{"formula": "Pb4S3Se", "sg": "R-3m", "case": "(10-10) surface, 3.6 Å film", "xc": "LDA", "ionization potential [eV]": 4.76}
{"formula": "monoclinic Ga2S3", "sg": "Cc", "case": "neutral S vacancy (site 2 of 3), 30-atom cell", "xc": "PBE", "mean outward shift of the defect site's first shell of neighbours [Å]": -0.038, "largest shift of a host atom [Å]": 0.677}
{"formula": "H1 Li4 P1", "sg": "No. 88", "xc": "r²SCAN", "remark": "doubtful: it includes the strain energy of another functional's geometry", "formation energy [eV/atom]": -0.59}
{"formula": "Au1 In2", "sg": "No. 225", "xc": "PBEsol", "volume [Å³/atom]": 23.1, "measured": "volume = 22.91 Å³/atom (diffraction)"}
{"formula": "Pt1 Si2 Ti1", "sg": "No. 26", "xc": "r²SCAN", "density of states within about 0.2 eV of the Fermi level [states/eV per atom]": 0.387}
{"formula": "S2 Se2 Te1 Zn5", "sg": "No. 160", "xc": "MACE-MPA-0 (machine-learned potential)", "shear modulus (Hill average) [GPa]": 23.70, "Young's modulus (Hill average) [GPa]": 62.07, "elastic constant C11 [GPa]": 86.62, "elastic constant C12 [GPa]": 40.30, "elastic constant C13 [GPa]": 31.98, "elastic constant C33 [GPa]": 108.2}
{"formula": "Ge1 Nb1 Sb1", "sg": "No. 129", "xc": "PBEsol", "density of states within about 0.4 eV of the Fermi level [states/eV per atom]": 0.264}
{"formula": "w-BN", "case": "(101̄0) slab, thickness t = 4.4 Å", "xc": "HSE06", "ionization potential [eV]": 6.56}
{"formula": "Ni1 Rb2 Te2", "sg": "No. 71", "xc": "PBE", "lattice constant a [Å]": 3.910, "lattice constant b [Å]": 8.181, "lattice constant c [Å]": 10.91, "density [g/cm³]": 4.614, "mean distance to the nearest neighbour [Å]": 3.014, "shortest distance between two atoms [Å]": 2.563}
{"formula": "Cd1 Mg2 O8 Sn1 Zn4", "sg": "No. 1", "xc": "PBE", "remark": "doubtful", "electron effective mass [m_e]": 0.72}
{"formula": "TaW", "sg": "Pm-3m", "xc": "PBEsol", "calculated band gap [eV]": 0.00}
{"formula": "Li2Ag2SO", "sg": "Immm", "xc": "revPBE+D3(BJ)", "hole mass (harmonic mean over directions) [m_e]": 0.949}